{"formula": "Si2N2O", "sg": "Cmc21", "case": "-3% biaxial strain in the (001) plane, other dimensions held", "xc": "r2SCAN", "calculated smallest direct gap [eV]": 6.316}
{"formula": "Pb2BiNbO6", "sg": "Pmm2", "xc": "HSE06@PBE", "calculated smallest direct gap [eV]": 2.650}
{"formula": "antimony sesquioxide (Sb2O3)", "sg": "P-3m1", "xc": "GW (G0W0 from PBE)", "calculated smallest direct gap [eV]": 0.998, "lab value": "Sb2O3 (orthorhombic, Pccn): optical gap = 3.3 eV"}
{"formula": "PbHg4S5", "sg": "Imm2", "case": "ε_biax = -1% in the (100) plane", "xc": "PBE", "calculated smallest direct gap [eV]": 0.803}
{"formula": "Cd3Be3S5Se", "sg": "P3m1", "case": "[0001] axis strained uniaxially by +1%", "xc": "PBEsol", "calculated smallest direct gap [eV]": 1.507}
{"formula": "MoSTe", "sg": "R3m", "xc": "GW (G0W0 from PBEsol)", "calculated smallest direct gap [eV]": 1.846}
{"formula": "SrSnCO", "sg": "P3m1", "xc": "PBEsol", "calculated smallest direct gap [eV]": 0.708}
{"formula": "TlGaTi2S6", "sg": "Pmm2", "xc": "PBE0", "calculated smallest direct gap [eV]": 2.119}
{"formula": "SrCaTi2O6", "sg": "Cmmm", "case": "-2% biaxial strain in the (001) plane", "xc": "GLLB-SC", "calculated smallest direct gap [eV]": 4.213}
{"formula": "PdBr2", "sg": "C2/c", "case": "+3.6% shear strain between [001] and [010]", "xc": "PBE0@PBE", "calculated smallest direct gap [eV]": 2.962}
{"formula": "wurtzite aluminium nitride", "sg": "P63mc", "xc": "PBE", "calculated smallest direct gap [eV]": 4.350, "lab value": "band gap = 6.0 eV (wurtzite, 300 K)"}
{"formula": "Ge2SeTe", "case": "sheet, +1% biaxial strain in its plane", "xc": "rev-vdW-DF2", "calculated smallest direct gap [eV]": 0.748}
{"formula": "WMoTe4", "sg": "P-6m2", "case": "-2.25% (0001) biaxial strain, out-of-plane dimension fixed", "xc": "rev-vdW-DF2", "calculated smallest direct gap [eV]": 1.037}
{"formula": "Li2SnWO6", "sg": "R3", "xc": "HSEsol", "calculated smallest direct gap [eV]": 4.142}
{"formula": "monoclinic HfO2", "sg": "P21/c", "case": "+1.8% shear strain between [001] and [010]", "xc": "PBE0@PBE", "calculated smallest direct gap [eV]": 6.676, "lab value": "unstrained HfO2 (monoclinic, P21/c): smallest direct gap = 5.61 eV (powder, 300 K, diffuse reflectance)"}
{"formula": "LaBa2NbO6", "sg": "Amm2", "xc": "HSE06@PBE", "calculated smallest direct gap [eV]": 4.313}